Simulation summary

formula, symmetry, case, functional, remark, result, measured
ZrCa2O4, Pbam, -, the RPA on the rivals' mixture (on r²SCAN's orbitals), -, RPA energy relative to competing phases -6 meV atom⁻¹, -
BiHgNa3O(110), Cmcm, -, r2SCAN, -, surface energy 0.33 J m-2, -
Hf2SrBaN4, P4mm, -, r2SCAN, -, computed min. direct gap 1.78 eV, -
Zr2P3NO13, Cc, start: HSE06, G0W0@HSE06, -, minimum direct G0W0 band gap (HSE06 starting point) 4.97 eV; minimum direct gap minus fundamental gap (G0W0 on HSE06) 0.02 eV, -
Sc2OH4, R3m, -, HSE06, -, computed min. direct gap 0.92 eV, -
AlMn3(111), I4/mmm, -, r2SCAN, -, surface energy 1.89 J m-2, -
Mn2SiO4, Fddd, -, HSE06, -, net magnetic moment μ 0.00 Bohr magnetons per atom, -
Mo4FeS8, P3m1, -, PBEsol, -, E_form -0.85 eV/atom, -
BaClF5, I4/mcm, -, HSE06, -, computed band gap 4.05 eV, -
GaFeMg, I4/mmm, -, r2SCAN, -, E_form 0.08 eV/atom, -
NbInF8, P2_1, -, r²SCAN+rVV10, -, computed band gap 5.69 eV, -
GaRuMn3Sb5, R3m, -, r²SCAN+rVV10, -, average volume per atom 22.5 Å³ per atom, -
SrRbSi2NH6F22, P1, -, r2SCAN, -, calculated density 2.44 g/cm³; energy relative to competing phases 13 meV atom⁻¹; energy of cohesion 3.84 eV/atom, -
Mn3Si, Pm-3n, -, r2SCAN, the magnetic order is undecided, largest atomic magnetic moment 2.92 μB; spontaneous magnetization 0.00 T; absolute value of the spin polarization at EF 0.00 %; energetic preference for ferromagnetism over the lowest-lying alternative ordering -180 meV per magnetic atom, "Mn3Si (Fm-3m): ordered moment 0.19 μB (single crystal, for Mn, single-crystal neutron diffraction)"
VRh, Pm-3m, -, r2SCAN, -, net magnetic moment μ 0.98 Bohr magnetons per atom, -
Mn3BaSe4, I-42m, -, r2SCAN, -, average volume per atom 26.6 Å³ per atom, -
Cu2V6O15, C2/m, "double counting: fixed, bands: pbesol, kelvin: 600", PBEsol+DMFT at 600 K with a fixed double counting, -, "DMFT magnetic-ion character of the band-edge states (lesser of the two edge values, 0 if there is no gap or a broad band defines it) 0.00 %", -
MoMn3N4, Pmn2_1, -, r2SCAN, -, incompressibility 128 GPa, -
Pd2BaSi2, C2/c, no spin, r2SCAN, -, G 34.5 GPa; Young modulus 92.2 GPa, -
PtScGe2As5, C2/m, -, r²SCAN+rVV10, -, E_form -0.51 eV/atom, -
Cu9Ni3Mn4, P4/mmm, -, r2SCAN, -, average volume per atom 11.9 Å³ per atom, -
Nb5CuB3, Cmcm, -, r2SCAN, -, average volume per atom 13.0 Å³ per atom, -
ZrNbMn3Al, P63mc, -, r2SCAN, -, average volume per atom 15.8 Å³ per atom, -
Ti2VNi9, P-6m2, -, r2SCAN, -, calculated density 8.31 g/cm³; energy relative to competing phases 19 meV atom⁻¹; energy of cohesion 5.03 eV/atom; electronic density of states at the Fermi level N(EF) 0.45 per eV per atom, -